Simulation summary

Au1 Hf2 In1 [I4/mmm]
functional: PET-OMat-S (machine-learned potential)
C44: 74.62 GPa
largest normal-mode wavenumber at the simulation cell's Brillouin-zone center: 162.1 1/cm
Voigt-Reuss-Hill Poisson ratio ν$_{VRH}$: 0.345
longitudinal sound speed in the polycrystalline material: 3.499 km s⁻¹
transverse elastic wave velocity in the polycrystal: 1.702 km s⁻¹
Debye temperature (elastic): 208.8 K

MgAs2 [I4122]
functional: DFT (LDA)
C44: 25.38 GPa
Voigt-Reuss-Hill Poisson ratio ν$_{VRH}$: 0.327

Ba1 Cu1 Sb1 [P6$_{3}$/mmc]
functional: PBEsol+D3(BJ)
C44: 40.74 GPa
Voigt-Reuss-Hill Poisson ratio ν$_{VRH}$: 0.231
longitudinal sound speed in the polycrystalline material: 4.041 km s⁻¹
transverse elastic wave velocity in the polycrystal: 2.391 km s⁻¹
Debye temperature (elastic): 262.9 K

wurtzite CdS [P63mc]
functional: PET-OMAD-S (machine-learned potential)
C44: 14.49 GPa
Voigt-Reuss-Hill Poisson ratio ν$_{VRH}$: 0.374
longitudinal sound speed in the polycrystalline material: 4.121 km s⁻¹
transverse elastic wave velocity in the polycrystal: 1.851 km s⁻¹
Debye temperature (elastic): 213.2 K
experiment: C44 15.04 GPa (wurtzite), Poisson's ratio 0.364 (isotropic average of measured elastic constants), longitudinal speed of sound 4.25 km/s (single crystal, low temperature, resonant Brillouin scattering), transverse speed of sound 1.79 km/s, Debye temperature 219 K (wurtzite, 0 K)

Co1 Ru1 Sc1 Ti1 [P4mm]
functional: SevenNet-l3i5 (machine-learned potential)
C44: 35.78 GPa
largest normal-mode wavenumber at the simulation cell's Brillouin-zone center: 338.9 1/cm
Voigt-Reuss-Hill Poisson ratio ν$_{VRH}$: 0.384
longitudinal sound speed in the polycrystalline material: 6.029 km s⁻¹
transverse elastic wave velocity in the polycrystal: 2.613 km s⁻¹
Debye temperature (elastic): 357.4 K

Ta2Pd [P4/nmm]
functional: PET-OMat-S (machine-learned potential)
C44: 77.22 GPa
Voigt-Reuss-Hill Poisson ratio ν$_{VRH}$: 0.349
longitudinal sound speed in the polycrystalline material: 4.225 km s⁻¹
transverse elastic wave velocity in the polycrystal: 2.033 km s⁻¹
Debye temperature (elastic): 263.5 K

C2 Hf4 Se1 Te1 [R3m], 1 + 1 superlattice
functional: MACE-MPA-0 (machine-learned potential)
C44: 95.30 GPa
Voigt-Reuss-Hill Poisson ratio ν$_{VRH}$: 0.267
longitudinal sound speed in the polycrystalline material: 4.952 km s⁻¹
transverse elastic wave velocity in the polycrystal: 2.793 km s⁻¹
Debye temperature (elastic): 362.7 K

Ta2GaC [R3m]
functional: PET-MAD-S 1.6 (machine-learned potential)
C44: 116.2 GPa
Voigt-Reuss-Hill Poisson ratio ν$_{VRH}$: 0.258
longitudinal sound speed in the polycrystalline material: 4.806 km s⁻¹
transverse elastic wave velocity in the polycrystal: 2.746 km s⁻¹
Debye temperature (elastic): 376.1 K

copper cadmium germanium sulfide [I$\bar{4}$2m]
functional: PET-OMAD-S (machine-learned potential)
C44: 37.26 GPa
largest normal-mode wavenumber at the simulation cell's Brillouin-zone center: 366.0 1/cm
Voigt-Reuss-Hill Poisson ratio ν$_{VRH}$: 0.343
longitudinal sound speed in the polycrystalline material: 4.884 km s⁻¹
transverse elastic wave velocity in the polycrystal: 2.386 km s⁻¹
Debye temperature (elastic): 297.3 K

In1 Ir5 [P$\bar{3}$m1]
functional: MACE-MPA-0 (machine-learned potential)
C44: 89.29 GPa
largest normal-mode wavenumber at the simulation cell's Brillouin-zone center: 181.2 1/cm
Voigt-Reuss-Hill Poisson ratio ν$_{VRH}$: 0.322
longitudinal sound speed in the polycrystalline material: 4.824 km s⁻¹
transverse elastic wave velocity in the polycrystal: 2.473 km s⁻¹
Debye temperature (elastic): 333.3 K

Cd2 N1 Sc1 [R$\bar{3}$m]
functional: PET-MAD-S 1.6 (machine-learned potential)
C44: 41.62 GPa
largest normal-mode wavenumber at the simulation cell's Brillouin-zone center: 353.7 1/cm
Voigt-Reuss-Hill Poisson ratio ν$_{VRH}$: 0.322
longitudinal sound speed in the polycrystalline material: 4.430 km s⁻¹
transverse elastic wave velocity in the polycrystal: 2.271 km s⁻¹
Debye temperature (elastic): 288.0 K

Ca1 Se2 Y1 [P4/mmm]
functional: MACE-MPA-0 (machine-learned potential)
C44: 28.54 GPa
Voigt-Reuss-Hill Poisson ratio ν$_{VRH}$: 0.240
longitudinal sound speed in the polycrystalline material: 4.877 km s⁻¹
transverse elastic wave velocity in the polycrystal: 2.851 km s⁻¹
Debye temperature (elastic): 322.3 K

Mo4 Nb1 [I4/m]
functional: SevenNet-0 (machine-learned potential)
C44: 26.63 GPa
largest normal-mode wavenumber at the simulation cell's Brillouin-zone center: 189.5 1/cm
Voigt-Reuss-Hill Poisson ratio ν$_{VRH}$: 0.433
longitudinal sound speed in the polycrystalline material: 5.320 km s⁻¹
transverse elastic wave velocity in the polycrystal: 1.827 km s⁻¹
Debye temperature (elastic): 243.6 K
experiment: Nb0.2Mo0.8 (alloy, bcc, Im-3m): Debye temperature 461 K (calorimetric)

Pt1 V4 [R$\bar{3}$m]
functional: PET-MAD-S 1.6 (machine-learned potential)
C44: 75.42 GPa
Voigt-Reuss-Hill Poisson ratio ν$_{VRH}$: 0.344
longitudinal sound speed in the polycrystalline material: 5.338 km s⁻¹
transverse elastic wave velocity in the polycrystal: 2.605 km s⁻¹
Debye temperature (elastic): 365.8 K

Mn4Al2InGa [P4/mmm], 1 + 1 superlattice
functional: PET-OMat-S (machine-learned potential)
C44: 86.30 GPa
Voigt-Reuss-Hill Poisson ratio ν$_{VRH}$: 0.237
longitudinal sound speed in the polycrystalline material: 5.451 km s⁻¹
transverse elastic wave velocity in the polycrystal: 3.202 km s⁻¹
Debye temperature (elastic): 436.1 K

As2 Hf1 Rh2 [P$\bar{3}$m1]
functional: PET-OMat-S (machine-learned potential)
C44: 51.19 GPa
largest normal-mode wavenumber at the simulation cell's Brillouin-zone center: 245.1 1/cm
Voigt-Reuss-Hill Poisson ratio ν$_{VRH}$: 0.358
longitudinal sound speed in the polycrystalline material: 4.482 km s⁻¹
transverse elastic wave velocity in the polycrystal: 2.106 km s⁻¹
Debye temperature (elastic): 271.3 K